First-principles data

According to DFT-HSE06, FeC2N2S2 (P-1, no. 2) has a calculated Eg of 2.55 eV. In experiments on FeC2N2S2 (C2/m), the band gap is 3.2 eV (powder, diffuse reflectance). At the GW (G0W0@r²SCAN) level, AgP2 (P2_1/c, no. 14) ((100) biaxial strain, ε = +1%) shows a calculated Eg of 1.14 eV. At the r²SCAN+rVV10 level, CoB (Pnma, no. 62) ((001) biaxial strain, ε = +0.8%) shows a calculated Eg of 0.00 eV. In the lab, unstrained CoB (Pnma) shows a band gap of 0 eV (a metal, no gap). According to SOGGA, L12 Au3Cu has a calculated Eg of 0.00 eV. In experiments on it, the band gap is 0 eV (ordered L1_2, metallic, no gap).